DFT results

Task: estimate the HSE06 result for Na2La2Ag(BO3)3 [Ima2].
Answer: calculated minimum direct energy gap 4.68 eV

Measurements on Mg0.4Zn0.6O (alloy, wurtzite, P63mc) find an optical gap of 4.35 eV (film, 298 K, approximate, excitonic absorption edge, barrier layers, optical transmittance).
Task: estimate the HSE06 result for ordered Mg0.4Zn0.6O [Pna21].
Answer: calculated minimum direct energy gap 3.58 eV, density 4.54 g/cm3 and decomposition energy (negative if stable) 31 meV per atom

Q: What does HSE06 give for calcium magnesium tungstate [R3]?
A: The calculated minimum direct energy gap is 4.97 eV, the density is 5.45 g/cm3 and the decomposition energy (negative if stable) is 21 meV per atom.

Q: What does HSE06 give for BaRu(SO4)2 [C2/m]?
A: The calculated minimum direct energy gap is 3.55 eV, the calculated electronic band gap Eg with SOC included is 3.54 eV, the density is 4.20 g/cm3 and the decomposition energy (negative if stable) is 46 meV per atom.

Task: estimate the HSE06 result for KY2(CN)(CN2)3 [P21/m].
Answer: calculated minimum direct energy gap 3.54 eV

In the lab, Zn3N2 (Ia-3) shows a density of 6.222 g/cm³ (cubic). In the lab, Zn3N2 (cubic anti-bixbyite, Ia-3) shows a band gap of 1.15 eV (film, optical transmittance and reflectance).
Task: estimate the HSE06 result for cubic trizinc dinitride.
Answer: calculated minimum direct energy gap 0.88 eV and density 6.44 g/cm3

Task: estimate the r2SCAN+U result for Mg3FeSi4O12 [Pm].
Answer: calculated minimum direct energy gap 3.32 eV

Task: estimate the HSE06 result for CuAl2VN4 [Pmn21].
Answer: calculated minimum direct energy gap 2.24 eV

Q: What does HSE06 give for Si2O3S2 [C2/c]?
A: The calculated minimum direct energy gap is 3.12 eV.

Q: What does r2SCAN+rVV10 give for vanadium dioxychloride [Ima2]?
A: The calculated minimum direct energy gap is 1.82 eV.

Q: What does HSE06 give for CdZn2S3 [Cmc21]?
A: The calculated minimum direct energy gap is 2.86 eV, the density is 4.34 g/cm3 and the decomposition energy (negative if stable) is 5 meV per atom.

Q: What does HSE06 give for Y3Ga3Mo2O12 [Ia-3d]?
A: The calculated minimum direct energy gap is 2.52 eV and the calculated electronic band gap Eg with SOC included is 2.51 eV.